Calculations on Mg3TeSe2 (space group No. 71) with DFT-HSE06 yield a V/N of 22.2 Å^3/atom.

With MACE-MPA-0 (machine-learned potential), we obtain for Sc2CoGaGe (space group C2/m) a V/N of 17.2 Å^3/atom.

With DFT-r2SCAN, we obtain for Hf2TiNi4Ge4 (space group No. 71) a V/N of 14.4 Å^3/atom.

Calculations on FeCoAs (space group P-62m) with rSCAN (remark: doubtful) yield a V/N of 12.4 Å^3/atom.

With DFT-PBEsol, we obtain for Ta3Ti5 (space group R32) a V/N of 17.0 Å^3/atom.

Calculations on PtSCl2 (space group No. 2) ((100) in-plane biaxial strain of +2.4%) with rev-vdW-DF2 yield a V/N of 23.0 Å^3/atom.

Calculations on Cd2TaN3 (space group C2/m) (+0.8% uniaxial strain along [100]) with PET-OMAD-S (machine-learned potential) yield a V/N of 12.4 Å^3/atom.

With DFT-PBEsol, we obtain for L12 FePt3 (space group No. 221) (remark: not the ground state) a V/N of 14.4 Å^3/atom. Measurements on it find a volume of 14.42 Å³/atom (diffraction).

Calculations on ZnMoF6 (space group No. 123) (P4/mmm-ordered, unlike-pair fraction 33%) with DFT-PBEsol yield a V/N of 16.2 Å^3/atom.

With CHGNet 0.3.0+D3(BJ) (machine-learned potential), we obtain for Bi2OS2 (space group No. 129) a V/N of 20.9 Å^3/atom.

With DFT-PBEsol, we obtain for HfZr4Zn (space group P4/mmm) (+1.5% biaxial strain in the (100) plane) a V/N of 21.1 Å^3/atom.

With rVV10, we obtain for C4H6N4O3Te2 (space group P-1) a V/N of 12.4 Å^3/atom.

Calculations on PtIn2GeO6 (space group R3) (+2.4% uniaxial strain along [0001]) with HISS+SOC yield a V/N of 11.8 Å^3/atom.

Calculations on Nb (space group Im-3m) (-0.8% biaxial strain in the (110) plane) with ADP (force field) yield a V/N of 17.6 Å^3/atom. Measurements on unstrained Nb (Im-3m) find a volume of 18.07 Å³/atom (diffraction).

With DFT-PBEsol, we obtain for Y2TaNbO8 (space group P2) a V/N of 12.1 Å^3/atom.

With BEEF-vdW, we obtain for Lu3In5 (space group No. 65) a V/N of 25.4 Å^3/atom.

Calculations on wurtzite MgSe (ε_[1-100] = -2.25%, uniaxial) with PET-MAD-S 1.6 (machine-learned potential) yield a V/N of 26.2 Å^3/atom.

With DFT-PBEsol, we obtain for U4B3C5 (space group No. 25) (ε_[100] = +2.4%, uniaxial) a V/N of 11.4 Å^3/atom.

Calculations on alpha-KrF2 with PET-MAD-S 1.6+D3(BJ) (machine-learned potential) yield a V/N of 20.0 Å^3/atom.

Calculations on C7H5BrO2 (space group No. 4) with rVV10 yield a V/N of 10.8 Å^3/atom.

With r²SCAN+D3(BJ), we obtain for C5H5FAtN (space group No. 11) a V/N of 14.1 Å^3/atom.

Calculations on LiCd3Ta2Pd18 (space group No. 107) with DFT-r2SCAN yield a V/N of 15.5 Å^3/atom.

Calculations on Ti2InN MAX phase (ε_[1-100] = -1.6%, uniaxial) with PET-OMAD-S (machine-learned potential) yield a V/N of 13.9 Å^3/atom.

Calculations on ordered Zn0.25Cd0.75S0.25Te0.75 (space group No. 156) with N12 yield a V/N of 30.7 Å^3/atom.